MgO3Zn2 (space group P-3m1)
functional: HSE06
computed band-gap energy: 3.74 eV
expt.: MgO3Zn2 (alloy, P63mc): band gap 3.99 eV (film, optical transmission)